Computed values

formula & space group & case & measured & method & remark & result \\
\hline
CuCrO$_2$ (cuprous chromite) & Cmcm, #63 & uniaxial strain ∥ [100]: -3% & CuCrO2 (R-3m): ordered moment = 2.8 μB (for Cr, give or take 0.2, the largest moment of an elliptical helix, at 5 K, by neutron diffraction, on a single crystal) & LDA & - & largest on-site spin moment 2.812 μ_B \\
Cd$_7$Se$_3$Te$_4$ & R3m, #160 & in the unit cell of Hg$_7$Se$_3$Te$_4$ & - & r²SCAN & without LO-TO splitting & maximum zone-center phonon frequency (no LO-TO splitting) 188 cm-1 \\